Computed values

We ran TASK on GeO4Ti [C222_1] (at the lattice parameters of GeSiO4) and found that its calculated band gap is 5.0 eV. We ran HSE06 on GaSb3Se3Te3 [Pm] (remark: doubtful: so small a gap may close between the k-points) and found that its calculated band gap is 0.1 eV. We ran HSE06 on HfMo2N4Nb [P3m1] and found that its calculated band gap is 0.0 eV. When β-CW is calculated with r2SCAN+SOC, the calculated band gap is 0.0 eV. Experimentally, it has a band gap of 0 eV (cubic, a metal, no gap). We ran PBEsol on CuNb2 [Fmmm] and found that its calculated band gap is 0.0 eV. When AuHfInNb3 [P1] is calculated with r2SCAN+SOC, the calculated band gap is 0.0 eV. We ran HSE06 on BrCl4ITl2Zr [Cm] and found that its calculated band gap is 3.5 eV. When CsTlY2Se4 [P-6m2] is calculated with r2SCANh, the calculated band gap is 2.5 eV. We ran HSE06 on MgZr2 [I4/mmm] and found that its calculated band gap is 0.0 eV. When Ga2PN [P4/mmm] (+2.4% biaxial strain in the (001) plane, other dimensions held) is calculated with LAK, the calculated band gap is 0.0 eV. When Cs2Pd2PtSe4 [Fmmm] (+0.75% equibiaxial strain in (010)) is calculated with r2SCAN+D3(BJ), the calculated band gap is 1.2 eV. We ran HSE06 on P3Sn [Pmm2] (at the lattice parameters of SnAs3) and found that its calculated band gap is 0.0 eV. When CaNRh [P4/mmm] is calculated with MS-PBEl, the calculated band gap is 0.0 eV. When 4H-Ge (+3.6% biaxial (11-20) strain at constant perpendicular cell length) is calculated with HSE12s, the calculated band gap is 0.0 eV. When BiCaSe3 [C2/m] (at the lattice parameters of BaBiSe3) is calculated with r2SCAN, the calculated band gap is 1.3 eV. We ran HSE12s on AgAlHfNi [P6_3mc] (at the lattice parameters of HfPdNiAl) and found that its calculated band gap is 0.0 eV. When Cd3Zn2S4Te [R3m] is calculated with GW (G0W0 from r2SCAN), the calculated band gap is 1.4 eV. When Ga2Ru [Fddd] (+2.25% biaxial (001) strain at constant perpendicular cell length) is calculated with r2SCAN+rVV10, the calculated band gap is 0.3 eV. In experiments on unstrained Ga2Ru (Fddd), the band gap is 0.36 eV (polycrystal, 95% dense, Arrhenius fit of resistivity above 500 K). We ran PBEsol+DMFT on AlIrMnPt [F-43m] and found that its calculated band gap is 0.0 eV. When Ba2CuSi [R3m] is calculated with HSE06, the calculated band gap is 0.0 eV. We ran PBEsol on SSe2TeZn4 [P-4m2] and found that its calculated band gap is 1.1 eV. When B3Pt [P-6m2] is calculated with HSE06, the calculated band gap is 0.0 eV. We ran HSE06+D3 on As2S2Se [R-3m] (at the lattice parameters of Sb2S2Se) and found that its calculated band gap is 0.8 eV. In experiments on unstrained As2S2Se (amorphous), the optical gap is 1.79 eV (298 K, glass; edge at 15% transmission, 0.178 cm thick (absorption about 8 cm-1), optical transmission). We ran PBEsol on Pt4Ta [I4/m] and found that its calculated band gap is 0.0 eV.